{"formula": "rhombohedral Li4RaSb2", "sg": "R-3m", "case": "(0001) in-plane biaxial strain of -1%", "xc": "HSE06", "calculated band-gap energy [eV]": 0.9}
{"formula": "tetragonal W2RuPt", "sg": "P4/mmm", "xc": "SOGGA", "remark": "without LO-TO splitting", "ω_max(Γ) [cm⁻¹]": 220}
{"formula": "cubic CdPb3Se4", "sg": "Pm-3m", "xc": "GGA-PBEsol", "remark": "doubtful: the cell and its end members may not have kept one structure", "mixing energy relative to PbSe and CdSe in the Fm-3m structure [meV atom⁻¹]": 36.92}
{"formula": "tetragonal MgTiPt2", "sg": "P4/mmm", "xc": "SCAN+rVV10", "V/N [Å3/atom]": 15}
{"formula": "tetragonal Sr2NiO2F2", "sg": "I4/mmm", "xc": "r²SCAN", "frequency of the lowest Γ-point optical mode (negative values denote imaginary frequencies) [cm⁻¹]": 126.0}
{"formula": "cubic Mg3NBi", "sg": "Pm-3m", "case": "pressure: 10 GPa", "xc": "GGA-PBEsol", "remark": "without LO-TO splitting", "ω_max(Γ) [cm⁻¹]": 520}
{"formula": "hexagonal ScHf3Zr2", "sg": "P-62m", "xc": "PET-OMat-S (machine-learned potential)", "incompressibility [GPa]": 94}
{"formula": "tetragonal CaAl2Se4", "sg": "I422", "xc": "PET-OMat-S+D3(BJ) (machine-learned potential)", "Voigt–Reuss–Hill shear modulus [GPa]": 22.71, "Young's modulus (Voigt–Reuss–Hill average) [GPa]": 56.73, "elastic tensor component C11 [GPa]": 50.54, "elastic tensor component C12 [GPa]": 30.16, "elastic tensor component C13 [GPa]": 18.69, "elastic tensor component C33 [GPa]": 115.0}
{"formula": "monoclinic Rb2NaRhI2Br4", "sg": "C2/m", "xc": "r²SCAN", "V/N [Å3/atom]": 35}
{"formula": "ScCuCoGa", "sg": "F-43m", "xc": "LAK", "remark": "doubtful: a missing or small moment may come from starting with too little spin, or none", "V/N [Å3/atom]": 14}
{"formula": "tetragonal Zr2TiGa", "sg": "P4/mmm", "xc": "GGA-PBEsol", "incompressibility [GPa]": 113}
{"formula": "rhombohedral ScGa2Al2N5", "sg": "R3m", "case": "(0001) in-plane biaxial strain of +1%", "xc": "HSE06", "frequency of the lowest Γ-point optical mode (negative values denote imaginary frequencies) [cm⁻¹]": 71.51}
{"formula": "orthorhombic MgPbPAs", "sg": "I212121", "xc": "GGA-PBEsol", "frequency of the lowest Γ-point optical mode (negative values denote imaginary frequencies) [cm⁻¹]": 48.96}
{"formula": "tetragonal Rb2ScCl5", "sg": "P4/mmm", "xc": "GGA-PBEsol", "static dielectric constant ε_0": 10}
{"formula": "trigonal ZrVI6", "sg": "P-31m", "case": "pressure: 2 GPa", "xc": "PET-OMat-S+D3(BJ) (machine-learned potential)", "remark": "not the ground state", "frequency of the lowest Γ-point optical mode (negative values denote imaginary frequencies) [cm⁻¹]": 62.11}
{"formula": "orthorhombic Al5Si", "sg": "Cmmm", "xc": "AM05", "density of states within about 0.2 eV of the Fermi energy [states/eV per atom]": 0.407}
{"formula": "spinel MgSc2Se4", "sg": "Fd-3m", "xc": "GGA-PBEsol", "frequency of the lowest Γ-point optical mode (negative values denote imaginary frequencies) [cm⁻¹]": 60.78}
{"formula": "LiAg2In3O6", "sg": "C2/m", "xc": "GGA-PBEsol", "remark": "doubtful", "static dielectric constant ε_0": 10}
{"formula": "Ca3GeF2", "sg": "Cmcm", "xc": "optB86b-vdW", "remark": "doubtful: it includes the strain energy of another functional's geometry", "E_f [eV/atom]": -2.3}
{"formula": "tetragonal Ti3IrCo2", "sg": "P4/mmm", "xc": "r²SCAN", "density of states within about 0.2 eV of the Fermi energy [states/eV per atom]": 0.676, "electron spin polarization in an energy window around E_F [%]": 65.18, "maximum local spin moment [Bohr magnetons]": 1.514}
{"formula": "orthorhombic InGaAlP3", "sg": "Pmm2", "xc": "PET-OMat-S (machine-learned potential)", "incompressibility [GPa]": 71}
{"formula": "rhombohedral ordered Sn0.4Ge0.2Si0.4", "sg": "R-3m", "case": "(0001) in-plane biaxial strain of -1.6%", "xc": "r²SCAN", "density of states within about 0.2 eV of the Fermi energy [states/eV per atom]": 0.121, "energy relative to the unstrained structure [meV atom⁻¹]": 5.724, "mean in-plane stress σ_∥ (positive = tensile) [GPa]": -2.182}
{"formula": "monoclinic Hf2SnPtS8", "sg": "C2/m", "xc": "GGA-PBEsol", "remark": "without LO-TO splitting", "ω_max(Γ) [cm⁻¹]": 331}
{"formula": "rhombohedral HgInPTe", "sg": "R3m", "xc": "PET-MAD-S 1.6 (machine-learned potential)", "remark": "without LO-TO splitting", "ω_max(Γ) [cm⁻¹]": 297}
{"formula": "BaLaS2F", "sg": "P4/nmm", "case": "+0.5% biaxial strain in the (100) plane", "xc": "HSE06", "calculated band-gap energy [eV]": 1.3}
{"formula": "tetragonal K2HfBrI5", "sg": "I4mm", "xc": "r²SCAN", "V/N [Å3/atom]": 42}
{"formula": "triclinic V2O5", "sg": "P-1", "case": "uniaxial strain ∥ [100]: -1%", "xc": "vdW-DF3-opt1", "calculated minimum vertical band gap [eV]": 1.849, "measured": "unstrained V2O5 (Pmmn): smallest direct gap = 2.3 eV (powder, diffuse reflectance)"}
{"formula": "FrYSe2", "sg": "R-3m", "case": "+0.8% uniaxial strain along [11-20]", "xc": "r²SCAN", "calculated band-gap energy [eV]": 2.2}
{"formula": "Al5P4Sb", "sg": "R3m", "xc": "GFN1-xTB (tight binding)", "V/N [Å3/atom]": 22}
{"formula": "Hf3ZrC4", "sg": "Pmmm", "xc": "PET-OMAD-S (machine-learned potential)", "E_f [eV/atom]": -1.0}
{"formula": "tetragonal ordered Mg0.5Zn0.5Se", "sg": "P-4m2", "case": "+2.25% [100]/[001] shear strain", "xc": "HSE06", "calculated band-gap energy [eV]": 2.9}
{"formula": "Cu6SnWSe4S4", "sg": "Imm2", "case": "+2.4% biaxial strain in the (010) plane", "xc": "PET-OMat-S (machine-learned potential)", "frequency of the lowest Γ-point optical mode (negative values denote imaginary frequencies) [cm⁻¹]": 49.37}